[PET-MAD-S 1.6 (machine-learned potential)] WRu2Al in Fm-3m, #225 (remark: without LO-TO splitting): top zone-centre optical mode = 292 1/cm
[DFT-PBEsol] Ti2NbCN2 in I4/mmm, on the lattice of Ti2VCN2: average nearest-neighbor distance = 2.068 Å, average Nb-site bond length (6 nearest neighbors) = 2.107 Å
[revPBE] ZnTe in F-43m, -0.8% biaxial strain in the (001) plane: theoretical E_gap = 1.0 eV [measured: unstrained ZnTe (cubic, F-43m): band gap 2.26 eV (300 K)]
[PBE+D3] 3R-AgInO2, biaxially strained by +2.4% in the (0001) plane (remark: doubtful): directional harmonic mean hole mass ⟨1/mh*⟩⁻¹ = 1.462 m_0
[DFT-PBEsol] alpha-AlH3, P = 10 GPa: directional harmonic mean hole mass ⟨1/mh*⟩⁻¹ = 0.728 m_0, Hill shear modulus = 66.33 GPa, VRH-averaged elastic modulus E = 156.7 GPa, C11 = 161.1 GPa, C12 = 24.81 GPa
[DFT-PBEsol] Ti3W3Al2 in R32, #155: DOS near EF (about ±0.2 eV) = 1.116 states/eV per atom, Hill shear modulus = 69.31 GPa, VRH-averaged elastic modulus E = 184.6 GPa, C11 = 271.5 GPa, C12 = 133.8 GPa, C13 = 139.5 GPa
[r²SCAN+rVV10] NaTl-type LiZn in Fd-3m: DOS near EF (about ±0.2 eV) = 0.292 states/eV per atom, mean carrier speed at the Fermi energy = 10.65 10⁵ m/s
[revPBE] SrMg2As2 in P-3m1, #164, keeping the SrMg2Sb2 lattice: theoretical E_gap = 0.9 eV
[DFT-PBEsol] SrCaCd4P4 in C2/m, #12 (remark: doubtful): average ε∞ = 12.02, zero-frequency electronic refractive index (directional average) = 3.468
[DFT-PBEsol] zinc-blende ZnSe, -2.4% uniaxial deformation along [001]: bulk elastic modulus = 68 GPa [measured: unstrained ZnSe (cubic ZnS type, F-43m): bulk modulus 60 GPa (mean cation polyhedral modulus, equals crystal's by symmetry)]
[GW (G0W0 from PBEsol)] O3-LiCoO2, P = 3 GPa: theoretical lowest direct band-gap energy E_dir = 1.936 eV
[DFT (LDA)] B2PN in P-4m2, #115: theoretical E_gap = 0.5 eV
[DFT-PBEsol] TiAgAl in I4mm, #107: bulk elastic modulus = 122 GPa
[DFT-PBEsol] KF in Fm-3m: Hill shear modulus = 18.23 GPa, VRH-averaged elastic modulus E = 46.37 GPa, C11 = 71.61 GPa, C12 = 14.94 GPa, C44 = 13.47 GPa, Poisson's ratio (Voigt–Reuss–Hill average) = 0.272 [measured: shear modulus 16 GPa, Young's modulus 42.58 GPa (NaCl structure, polycrystal, 298 K, Voigt-Reuss-Hill average of single-crystal constants, from single-crystal elastic constants), C11 65.6 GPa (NaCl structure, single crystal, 298 K, adiabatic, ultrasonic), C12 14.6 GPa (NaCl type, single crystal, 298 K), C44 12.81 GPa (single crystal, 298 K), Poisson's ratio 0.275 (isotropic average of measured elastic constants)]
[DFT-PBEsol] zinc-blende AlAs in F-43m, #216, P = 2 GPa: theoretical E_gap = 1.3 eV [measured: AlAs (F-43m) at ambient pressure: band gap 2.16 eV (approximate)]
[AM05] trigonal LiNbO3, P = 8 GPa: theoretical lowest direct band-gap energy E_dir = 3.577 eV [measured: LiNbO3 (R3c) at ambient pressure: smallest direct gap 4.12 eV (optical absorption)]
[DFT-HSE06] ordered Al0.25In0.75Sb in P-43m, #215 (remark: doubtful: it includes the strain energy of another functional's geometry): energy of mixing ΔE_mix (reference states: AlSb and InSb, both in space group F-43m) = 5.235 meV/atom
[DFT (LDA)] fcc VH2: V/N = 6 A^3/atom [measured: volume 6.49 Å³/atom (diffraction)]
[rigid-ion Morse (force field)] rutile SnO2, biaxially strained by -0.5% in the (001) plane: E(ε) − E(0) = 0.750 meV/atom, mean biaxial stress (tension positive) = -2.045 GPa
[DFT-PBEsol] L12 PtCu3, +2.4% uniaxial deformation along [001]: DOS near EF (about ±0.2 eV) = 0.453 states/eV per atom, mean carrier speed at the Fermi energy = 5.093 10⁵ m/s, direction-averaged ωp = 6.607 eV, ħω_p,ab = 6.676 eV, Drude plasma frequency for light polarized along c = 6.467 eV, product of resistivity and electron mean free path, averaged over directions = 8.504 10⁻¹⁶ Ω m²
[PET-OMAD-S (machine-learned potential)] ordered Zn0.25Cd0.75Te in P-43m, #215: bulk elastic modulus = 42 GPa
[PBE0@PBE] rock-salt SrTe in Fm-3m, #225: theoretical E_gap = 3.1 eV [measured: smallest direct gap 3.6 eV (optical spectroscopy)]
[MACE-MPA-0 (machine-learned potential)] zinc-blende BP, -1% uniaxial deformation along [111]: E(ε) − E(0) = 1.240 meV/atom, uniaxial stress σ (positive in tension) = -3.432 GPa
[DFT-r2SCAN] hcp Mg in P63/mmc, +3% biaxial strain in the (0001) plane: DOS near EF (about ±0.2 eV) = 0.391 states/eV per atom, mean carrier speed at the Fermi energy = 9.416 10⁵ m/s, direction-averaged ωp = 7.298 eV, ħω_p,ab = 7.334 eV, Drude plasma frequency for light polarized along c = 7.226 eV, product of resistivity and electron mean free path, averaged over directions = 10.91 10⁻¹⁶ Ω m²